DFT results

At the r2SCAN+D3(BJ) level, Ne in No. 225 shows a calculated direct band gap of 13.25 eV. As measured, Ne (Fm-3m) has a band gap of 21.58 eV (at an unstated temperature, by optical transmission, on a film). At the r2SCAN meta-GGA level, Ca2Fe2Sn2C in No. 12 shows a mean density of states in a window of roughly ±0.2 eV centred on EF of 0.492 states/eV per atom. According to r2SCAN meta-GGA, Pd2Cu13 in P-1 has an a of 5.720 Å, a cell length b of 5.769 Å, a length of lattice vector c of 6.292 Å, a crystallographic density Dx of 9.622 g/cm3, a mean NN distance of 2.514 Å and a min. Cu–1NN distance of 2.498 Å. According to r2SCAN meta-GGA, YCo2NiGa4 in No. 166 (-1.5% axial strain in the [0001] direction) has an atomic volume of 14.7 Å^3/atom.